Sn2HfSSe5 in P3m1 | HISS | calculated electronic band gap: 1.50 eV
NiAgCu6 in Pmm2, +2% biaxial strain in the (010) plane, other dimensions held | r²SCAN+SOC | calculated electronic band gap: 0.00 eV
CaK2Se2 in P-3m1 | PBEsol (remark: doubtful) | hole effective mass mh* harmonically averaged over directions: 2.307 m_0
MgCd2SnS4 in Imm2 | r²SCAN+rVV10 | heat of formation: -0.59 eV/atom
PdNiGe2 in P21/m, -3.6% uniaxial strain along [001] | r²SCAN | volume per atom: 14.6 Å³ per atom
ScMoN2 in Pmm2 | PET-MAD-S 1.6 (machine-learned potential) | volume per atom: 10.6 Å³ per atom
Ag3Mn3VS8 in R-3m, with the lattice vectors of Ag3Mn3VSe8 | HSE06 | highest spin magnetic moment among all atomic sites: 4.184 μ_B
Zr2CdC in P63/mmc | PBEsol | electronic DOS in a window of about ±0.2 eV centered on the Fermi energy: 0.695 states/eV per atom | shear modulus (VRH average): 43.39 GPa | polycrystalline Young's modulus (Hill): 115.5 GPa | elastic constant C11: 217.3 GPa | elastic constant C12: 93.18 GPa | elastic constant C13: 55.53 GPa
C10H16N2S2 in P-1, at 1 gigapascals | r²SCAN+D4 | calculated electronic band gap: 2.76 eV
Ba2Sc2O5 in Pbam, at 8 GPa | PBEsol | volume per atom: 14.3 Å³ per atom
Sb2Te3 in I41md | v2-sregTM | electronic DOS in a window of about ±0.2 eV centered on the Fermi energy: 0.142 states/eV per atom
Co7Pb in I4/mmm | PBEsol | elastic constant C13: 156.0 GPa | elastic constant C33: 228.0 GPa | elastic constant C44: 86.57 GPa | highest spin magnetic moment among all atomic sites: 1.645 μ_B | Poisson's ratio from the Hill-averaged bulk and shear moduli: 0.334 | longitudinal acoustic velocity (polycrystalline average): 5.014 km s⁻¹
Ni3Tl2SeS in R3m, on the lattice of Pd3Tl2SeS | LDA | electronic DOS in a window of about ±0.2 eV centered on the Fermi energy: 0.870 states/eV per atom
Ag2InAsS4 in I-4 | PBEsol | volume per atom: 23.8 Å³ per atom
LuAgO2 in P63/mmc | r²SCAN-L | volume per atom: 15.8 Å³ per atom
Ag2NiSn in P4/nmm | BEEF-vdW | calculated electronic band gap: 0.00 eV
V12W2SiGe in Fm-3 | PET-OMat-S (machine-learned potential) | lowest optical-branch frequency at the BZ center (negative for an imaginary mode): 123.9 cm^-1
Sn3S5Se in P3m1 | HSE06+D3(BJ) | calculated electronic band gap: 0.65 eV
Hf4Fe3Pt in Pmmm, alternating spin-up and spin-down (100) planes | r²SCAN | electronic DOS in a window of about ±0.4 eV centered on the Fermi energy: 0.578 states/eV per atom | highest spin magnetic moment among all atomic sites: 1.464 μ_B | relative energy vs. the run started from ferromagnetic order: 29.17 meV per Fe atom
TaPt2Pd in Pmmn | r²SCAN | lattice constant a: 4.577 Å | unit-cell parameter b: 5.560 Å | c-axis length: 4.869 Å | crystallographic density Dx: 18.16 g/cc | average distance from each atom to its closest neighbor: 2.768 Å | shortest Ta–neighbor distance in the first coordination shell: 2.765 Å
SrCu2O3 in Cmmm, ε_[001] = +3%, uniaxial | r²SCAN | lattice constant a: 3.927 Å | unit-cell parameter b: 11.46 Å | c-axis length: 3.621 Å | crystallographic density Dx: 5.353 g/cc | average distance from each atom to its closest neighbor: 2.022 Å | shortest Cu–neighbor distance in the first coordination shell: 1.894 Å; vs measured: SrCu2O3 (Cmmm): a = 3.931, b = 11.563, c = 3.493 Å (powder, diffraction, on the paper's own axes)
In3GaTe2Se2 in R3m, biaxially strained by +1.2% in the (0001) plane | HSE06+D3 | calculated electronic band gap: 0.45 eV
K2CdZnF6 in Fm-3m | PBEsol (remark: without LO-TO splitting) | highest Γ-point phonon frequency: 522 cm^-1
C5H8Te3 in C2/c, at 4 gigapascals | HSE06+D3 | calculated minimum direct band gap: 1.029 eV | hole effective mass mh* harmonically averaged over directions: 0.639 m_0